Task: estimate the r²SCAN result for Ge₃PdY₂ [P6/mmm].
Answer: plasma energy ħω_p 3.28 eV, rms electron group velocity at E_F 5.10 ×10⁵ m/s, figure of merit ρ_0λ 24.5 ×10⁻¹⁶ Ω m², lowest free-carrier plasma energy 3.28 eV, maximum plasma frequency 3.29 eV and product of resistivity and electron mean free path along the most favourable axis 23.8 ×10⁻¹⁶ Ω m²

Q: What does r²SCAN+rVV10 give for Cl₂Cs₃ORb [Immm]?
A: The m*_DOS (electrons) is 0.46 m₀, the N_c at room temperature is 7.9e+18 cm⁻³, the gap to the next-higher conduction band is 0.90 eV, the hole mass is 0.98 m₀, the hole DOS mass m_dh is 4.2 m₀ and the effective valence band density of states (300 K) is 2.2e+20 cm⁻³.

Task: estimate the r²SCAN result for PdYb [Pnma].
Answer: 5d-projected electron count per Yb site in the occupied bands 1.6, E_F-referenced center of mass of the occupied Yb 5d partial DOS -2.44 eV, 4f-projected electron count per Yb site in the occupied bands 13.6, E_F-referenced center of mass of the occupied Yb 4f partial DOS -0.63 eV, 4d-projected electron count per Pd site in the occupied bands 9.3 and E_F-referenced center of mass of the occupied Pd 4d partial DOS -3.11 eV

Task: estimate the r²SCAN+rVV10 result for Ag₂SiTe₃ [P2₁/c].
Answer: 4d-projected electron count per Ag site in the occupied bands 9.9, VBM-referenced center of mass of the occupied Ag 4d partial DOS -4.11 eV, 3p-projected electron count per Si site in the occupied bands 2.5, 5s-projected electron count per Te site in the occupied bands 1.8, VBM-referenced center of mass of the occupied Te 5s partial DOS -11.22 eV and 5p-projected electron count per Te site in the occupied bands 4.4

Q: What does GW (G0W0 from r²SCAN) give for AlBBaF₂O₃ [P6₃/m]?
A: The calculated band gap is 9.9 eV.
Measurements on AlBBaF2O3 (P-62c) find an optical gap of 7.52 eV (UV absorption edge).

Task: estimate the r²SCAN shifted to the HSE06 gap result for N₂NpRb [C2/m].
Answer: 589 nm refractive index for polarization 24° off the c-axis 2.14, n_b(589 nm) 2.35 and principal refractive index at 589 nm (12° from a) 3.14

Q: What does r²SCAN+rVV10 give for Au₃Ba₂CuSb₄ [P4̄m2]?
A: The plasma energy ħω_p is 4.14 eV, the rms electron group velocity at E_F is 6.98 ×10⁵ m/s, the figure of merit ρ_0λ is 21.5 ×10⁻¹⁶ Ω m², the lowest free-carrier plasma energy is 2.29 eV, the maximum plasma frequency is 4.80 eV and the product of resistivity and electron mean free path along the most favourable axis is 16.3 ×10⁻¹⁶ Ω m².

Q: What does r²SCAN give for CRuY₂Zn [P4/mmm]?
A: The cell volume per atom is 19 Å^3/atom.

Task: estimate the r²SCAN result for Au₂Pd₆Y [P4₂/mnm].
Answer: real permittivity ε′ at 633 nm -2.1 and absorptive part ε_2 of the complex permittivity for 633 nm light 18

Q: What does r²SCAN give for AlAs₂BaLi [C2/m]?
A: The E_form is -1.0 eV atom⁻¹.

Task: estimate the r²SCAN+U result for CoF₆Ru [P1].
Answer: elastic modulus c11 122 GPa, elastic modulus c12 53.6 GPa, elastic modulus c13 56.5 GPa, elastic modulus c22 97.2 GPa, elastic modulus c23 44.4 GPa and elastic modulus c33 87.5 GPa

Task: estimate the r²SCAN result for CLa₈N₃O₄ [R3̄m].
Answer: NN La–N separation 2.60 angstrom, NN La–C separation 2.62 angstrom and NN La–O separation 2.64 angstrom

Q: What does r²SCAN give for CrNi2Ir [Pmm2]?
A: The largest spin magnetic moment in an atom-centered sphere is 2.18 Bohr magnetons.

Task: estimate the r²SCAN shifted to the HSE06 gap result for Ce2ThO6 [Immm].
Answer: absorption threshold for vertical transitions at α = 1 μm⁻¹ 3.61 eV, calculated absorption threshold measured from the band-gap energy 0.15 eV, absorption threshold for vertical transitions at α = 10 μm⁻¹ 3.75 eV, coefficient of direct absorption for 589 nm light 0.00 per μm and ideal solar conversion efficiency of a 0.5 micron thick PV cell without phonon-assisted absorption 0.8 %

Q: What does r²SCAN give for Pd₃Pt₂Sb [Cmmm]?
A: The product of resistivity and electron mean free path along the least favourable axis is 12.8 ×10⁻¹⁶ Ω m².

Q: What does r²SCAN give for GeO₆ScTa [P4₂nm]?
A: The VB1–VB2 splitting is 0.28 eV.

Q: What does r²SCAN give for Sc3Zr3MnTe2 [P-62m]?
A: The magnitude of the Zr spin magnetic moment with spin-orbit coupling is 0.17 Bohr magnetons and the magnitude of the Mn spin magnetic moment with spin-orbit coupling is 3.29 Bohr magnetons.

Q: What does r²SCAN give for As₂TiZr₂ [P4/mbm]?
A: The unscreened Drude plasma energy is 2.43 eV, the minimum unscreened ħω_p over polarizations is 2.33 eV, the lowest plasmon energy is 18.98 eV, the solar absorptance at zero transmittance is 46 %, the visible transmittance T_vis at a film thickness of 10 nm is 29 % and the bandwidth of hyperbolic dispersion is 0.00 eV.

Q: What does r²SCAN+rVV10 give for AgBr₅CsLa [C2/c]?
A: The m*_DOS (electrons) is 5.8 m₀, the N_c at room temperature is 3.5e+20 cm⁻³, the gap to the next-higher conduction band is 0.00 eV, the hole mass is 2.4 m₀, the hole DOS mass m_dh is 2.1 m₀ and the effective valence band density of states (300 K) is 7.6e+19 cm⁻³.

Task: estimate the r²SCAN result for GeIrSn₂Sr [I4mm].
Answer: CIE 1976 lightness 77, color coordinate a* 4, CIE b* -1 and C* (CIELAB color) 4

Task: estimate the r²SCAN result for KN₃O₁₁U [C2/c].
Answer: NN N–O separation 1.21 angstrom, NN U–O separation 1.77 angstrom and NN K–O separation 2.79 angstrom

Q: What does r²SCAN give for Al₆LaY₂ [P6/mmm]?
A: The unscreened Drude plasma energy is 4.28 eV, the minimum unscreened ħω_p over polarizations is 3.60 eV, the lowest plasmon energy is 14.01 eV, the solar absorptance at zero transmittance is 44 %, the visible transmittance T_vis at a film thickness of 10 nm is 19 % and the bandwidth of hyperbolic dispersion is 0.00 eV.

Task: estimate the r²SCAN+rVV10 result for Mg₅Sb₄Sr [P3̄m1].
Answer: cell volume per atom 28 Å^3/atom

Q: What does r²SCAN+U give for CdNiO₄Sn [Imma]?
A: The m*_DOS (electrons) is 0.26 m₀, the N_c at room temperature is 3.3e+18 cm⁻³, the CB1–CB2 separation within the CBM spin channel is 2.29 eV, the hole mass is 2.3 m₀, the hole DOS mass m_dh is 5.7 m₀ and the effective valence band density of states (300 K) is 3.4e+20 cm⁻³.